DFT results

With LAK, we obtain for Ba3P3O10Cl (Pca21) (on the r2SCAN structure) a theoretical Eg^dir of 5.87 eV.
With G0W0@HSE06, we obtain for monoclinic KSb5S8 (Pc) (on the r2SCAN+rVV10 structure) a theoretical Eg^dir of 2.53 eV. Experiment gives it an optical gap of 1.82 eV (crystalline).
With LC-ωPBE, we obtain for skutterudite IrSb3 (on the r2SCAN structure) a theoretical Eg^dir of 4.79 eV.
Calculations on orthorhombic KNb3O8 (Cmcm) (on the r2SCAN structure) with r2SCANh yield a theoretical Eg^dir of 4.07 eV.
With HSE06+D3, we obtain for BaMn2Sb2 (I4/mmm) (remark: D3 may have made this false) a theoretical Eg^dir of 0.85 eV. In the lab, BaMn2Sb2 (I4/mmm) shows a band gap of 0.41 eV (tetragonal ThCr2Si2-type, four-probe electrical resistivity).
With AM05, we obtain for orthorhombic Ga2Sn2S5 (Pna2_1) a theoretical Eg^dir of 1.67 eV.
With revTPSS, we obtain for orthorhombic Rb2CuVS4 (Fddd) a theoretical Eg^dir of 1.65 eV.
With DD-r2SCANH with spin-orbit coupling, we obtain for chalcopyrite CuAlS2 (I-42d) (on the r2SCAN structure) a theoretical Eg^dir of 3.47 eV. Experiment gives it a band gap of 3.45 eV.
With r²SCAN, we obtain for orthorhombic PbHfO3 (Pbam) a theoretical Eg^dir of 3.22 eV. Measurements on it find a band gap of 3.4 eV (perovskite, optical measurement).
With HSE06+D3, we obtain for monoclinic Mg7Si4O14(OH)2 (C2) a theoretical Eg^dir of 6.65 eV.
With BEEF-vdW, we obtain for PbCl2-type BaI2 a theoretical Eg^dir of 3.64 eV.
Calculations on Nd2Zr2O7 (Fd-3m) with HSE06+D3 (remark: 4f levels left out) yield a theoretical Eg^dir of 5.22 eV.
Calculations on Be2(BO3)(OH) (Pbca) with HSE06+D3 yield a theoretical Eg^dir of 7.90 eV.
With MS2, we obtain for cubic perovskite RbCoF3 a theoretical Eg^dir of 2.38 eV.
Calculations on rhombohedral SnP2S6 (R3) with HSE06, corrected for spin-orbit coupling yield a theoretical Eg^dir of 2.51 eV.
With HSE, we obtain for PtS (P42/mmc) a theoretical Eg^dir of 1.81 eV. Measurements on it find a band gap of 0.64 eV (thermal gap).
Calculations on YAG (Y3Al5O12) (on the r2SCAN structure) with G0W0@r2SCAN yield a theoretical Eg^dir of 7.42 eV. Experiment gives it a band gap of 6.5 eV.
With AM05, we obtain for orthorhombic I (Cmce) (remark: it relaxed far from the starting structure) a theoretical Eg^dir of 1.13 eV. Experiment gives it a band gap of 1.3 eV.
With vdW-DF3-opt2, we obtain for weissbergite (TlSbS2) a theoretical Eg^dir of 1.11 eV. In the lab, it shows a smallest direct gap of 1.69 eV (300 K, reflectivity).
With an optimally tuned hybrid, we obtain for alpha-Al2O3 (on the r2SCAN structure) a theoretical Eg^dir of 9.85 eV. Experiment gives it a band gap of 9.0 eV (α (corundum), approximate value).
Calculations on rock-salt MnO with r2SCAN0 yield a theoretical Eg^dir of 4.93 eV.
Calculations on orthorhombic ZnSiN2 (on the r2SCAN structure) with G0W0@r2SCAN, plus r2SCAN's shift by spin-orbit coupling yield a theoretical Eg^dir of 5.55 eV.
With QSGW with the vertex, we obtain for cubic Tl3TaS4 (I-43m) (on the r2SCAN+rVV10 structure) a theoretical Eg^dir of 3.80 eV. In experiments on Tl3TaS4 (I-43m), the optical gap is 2.6 eV (optical transmittance edge).
With evGW0, we obtain for α-K2Hg3Sn2S8 (on the r2SCAN+rVV10 structure) a theoretical Eg^dir of 3.41 eV.
With HSE, we obtain for Heusler Ru2TiSn (Fm-3m) a theoretical Eg^dir of 0.72 eV.
With B3LYP, we obtain for rock-salt LuN (on the r2SCAN structure) a theoretical Eg^dir of 2.01 eV. As measured, it has a smallest direct gap of 1.6 eV (optical interband edge).
With DD-RSH-CAM with spin-orbit coupling, we obtain for orthorhombic Cu2CdGeS4 (on the r2SCAN structure) a theoretical Eg^dir of 2.23 eV. When it is measured, the band gap is 2.04 eV (powder, external quantum efficiency edge).
With AM05, we obtain for tetragonal Sm2Ti2O5S2 (I4/mmm) (remark: 4f levels left out) a theoretical Eg^dir of 0.74 eV. When Sm2Ti2O5S2 (I4/mmm) is measured, the band gap is 2.13 eV.
Calculations on rock-salt BaSe with rVV10 yield a theoretical Eg^dir of 2.07 eV. In experiments on it, the smallest direct gap is 3.66 eV (NaCl structure, 2 K, at X).
With vdW-DF3-opt2, we obtain for rhombohedral B6P (R-3m) a theoretical Eg^dir of 2.50 eV.
Calculations on alpha-NbO2 (I41/a) with PBE0 yield a theoretical Eg^dir of 2.34 eV.
With HISS, we obtain for monoclinic Tl2Te3 (Cc) (on the r2SCAN+rVV10 structure) a theoretical Eg^dir of 1.33 eV. As measured, Tl2Te3 (C2/c) has a band gap of 0.7 eV (single crystal, conductivity and Hall effect).